Simulation summary

1T-HfSe2 (P-3m1)
functional: HSE06+D3
calculated smallest direct gap: 2.236 eV
experimental value: smallest direct gap = 2.02 eV (1T, reflectivity)

ordered Rb₀.₅Li₀.₅Br (Immm, No. 71), under uniaxial strain of +0.75% in the [100] direction
functional: DFT-HSE06
calculated smallest direct gap: 5.419 eV

As1 P1 Se1 Te1 Zr2 (Cm, No. 8)
functional: rev-vdW-DF2
volume: 21.5 Å³ per atom

η-AuSn₄ (Ccce, No. 68), +0.8% biaxial strain parallel to (001)
functional: r2SCAN+D3(BJ)
calculated band gap: 0.00 eV

K1 O3 Zr1 (C2/m, No. 12)
functional: DFT-r2SCAN
static dielectric constant: 12.5

half-Heusler TaPtGa
functional: TPSSh
calculated smallest direct gap: 1.504 eV

YLuTaAsO8 (I-4m2)
functional: PET-OMAD-S (machine-learned potential)
elastic constant C44: 26.57 GPa
Poisson's ratio (Hill average): 0.349
longitudinal speed of sound in a polycrystal: 5.123 km/s
transverse speed of sound in a polycrystal: 2.468 km/s
elastic Debye temperature: 344.7 K

Se2 Te1 Zn3 (Imm2, No. 44)
functional: DFT-PBEsol
calculated band gap: 1.00 eV

Ni2AuCd (P4/mmm)
functional: DFT-PBEsol
remark: without LO-TO splitting
highest zone-center phonon: 231 cm⁻¹

2H-CuAlO2 (P63/mmc), +1% biaxial strain in the (11-20) plane
functional: DFT-HSE06
calculated smallest direct gap: 3.947 eV

Hf1 Pt3 S8 (P-3m1, No. 164), +3% biaxial strain parallel to (0001)
functional: MACE-MPA-0+D3(BJ) (machine-learned potential)
remark: without LO-TO splitting
highest zone-center phonon: 321 cm⁻¹

Bi1 K1 Mg1 (P4/nmm, No. 129)
functional: QSGW
calculated smallest direct gap: 1.281 eV
experimental value: band gap = 0.02 eV (single crystal, 5.2 K, scanning tunnelling spectroscopy)

As4 Ca2 In2 Sr1 (C2/m, No. 12)
functional: PET-OMat-S (machine-learned potential)
bulk modulus: 34 GPa

Pd1 Si2 V2 (Immm, No. 71), using the Ti₂PdSi₂ cell parameters
functional: HSE03
calculated band gap: 0.00 eV

Al5 As2 In1 P4 (P3m1, No. 156)
functional: DFT (LDA)
electron effective mass: 0.33 electron masses

Al1 C2 Hf2 Zr3 (P3m1, No. 156)
functional: DFT-r2SCAN
calculated band gap: 0.00 eV

Pd1 Zn1 (C2/m, No. 12)
functional: DFT-r2SCAN
lowest optical phonon at the zone centre (negative if imaginary): 70.98 cm⁻¹

ordered MgSe₀.₅Te₀.₅ (R3m, No. 160), -2.4% biaxial strain parallel to (0001)
functional: DFT-r2SCAN
energy relative to the unstrained cell: 8.823 meV/atom
mean in-plane stress, positive in tension: -2.010 GPa

Hf1 Se2 Sn1 Te2 (C2/m, No. 12)
functional: HSE06+D3(BJ)
calculated band gap: 0.00 eV

CuAuZnGeSe4 (I-4), on the lattice of CuAuZnGeS4
functional: PET-MAD-S 1.6 (machine-learned potential)
lowest optical phonon at the zone centre (negative if imaginary): -38.38 cm⁻¹

O6 Sn1 Sr1 W1 (P312, No. 149)
functional: DFT-HSE06
bulk modulus: 96 GPa

O4 Pt1 Ti1 (I4₁md, No. 109)
functional: DFT (LDA)
hole mass (harmonic mean over directions): 1.368 m_e

Pb1 Rh4 Sn7 (P-43m, No. 215)
functional: r2SCAN-L
energy of mixing from RhSn2 and RhPb2 in the Fm-3m structure: 6.706 meV/atom

Cd1 Cu4 Mg1 O6 (Pmm2, No. 25)
functional: DFT-PBEsol
volume: 10.7 Å³ per atom